Calculations on YLa3O6 in R-3, No. 148 with HSE yield a formation enthalpy of -3.6 eV/atom.
Calculations on NdTeF in P4/nmm, No. 129 with r²SCAN yield a clamped-ion permittivity ε∞ computed with the r2SCAN functional of 7.96.
Calculations on Bi4GeTe7 in P-3m1 with r2SCAN+rVV10 (remark: without spin-orbit coupling) yield a theoretical E_gap of 0.8 eV. Experiment gives it a band gap of 0.21 eV (powder, temperature dependence of resistivity in the intrinsic region).
Calculations on pseudocubic Si3P4 in P-43m with Boltzmann equation in the hybrid HSE06 yield a HSE06 BTE fraction of phonon thermal conductivity arising from intermode tunneling at 300 K of 0.47 %, a ratio of largest to smallest principal lattice thermal conductivity at 300 K from the phonon Boltzmann equation at the HSE06 level of 1.00, a phonon thermal conductivity κph in the direction where it is lowest, from the Boltzmann equation with HSE06 at 300 K of 38.56 W/mK, a HSE06 mean relative line width of the phonon modes at 300 K from the Peierls-Boltzmann equation of 0.35 % and a directionally averaged HSE06 κL at 300 K of 38.56 W/mK.